First-principles data

Calculations on HfMoCN (P3m1) with PET-OMAD-S (machine-learned potential) yield a C44 of 130.7 GPa, a Poisson's ratio νH in the Hill approximation of 0.279, a longitudinal acoustic velocity (polycrystalline average) of 6.486 km s⁻¹, an isotropic aggregate VS of 3.590 km s⁻¹ and a Debye temperature ΘD from the average sound velocity of 540.4 K.
With LDA, we obtain for cubic rubidium germanium bromide (Pm3̄m) an atomic volume of 31.2 Å³ per atom. When RbGeBr3 (Pna21) is measured, the volume is 34.80 Å³/atom (diffraction).